Simulation summary

| Formula | Symmetry | System | Theory | Net moment [μB per atom] | lab value |
|---|---|---|---|---|---|
| tetragonal MnAu2 | I4/mmm, tetragonal | - | revPBE | 1.34 | saturation moment per atom = 1.13 μB (tetragonal, in a saturating field, field-induced ferromagnetic state, fields up to 300 kOe, pulsed-field magnetization) |
| monoclinic Au3VO4 | C2/c, monoclinic | - | PBE+U | 0.00 | - |
| Fe2AlB2 MAB phase | - | (001)-plane biaxial strain: -0.8% | GGA-PBE | 0.54 | Fe2AlB2 (Cmmm): net moment = 0.48 μB/atom (at 2 K, by magnetometry, on a single crystal) |
| cubic Fe3Ga | Fm-3m, cubic | using the Fe3Si cell parameters | MS2 | 1.48 | - |
| tetragonal Mg7V | I4/mmm, tetragonal | (110)-plane biaxial strain: -2.4% | LAK | 0.00 | - |
| orthorhombic CoNiGeSi | Pmm2, orthorhombic | uniaxial [100] strain of -0.75% | GGA-PBEsol | 0.11 | - |
| Hf2TiNbO8 | P1 | - | GGA-PBEsol | 0.08 | - |
| orthorhombic CsCoNb2O7 | Pmc21, orthorhombic | - | PBE+U | 0.00 | - |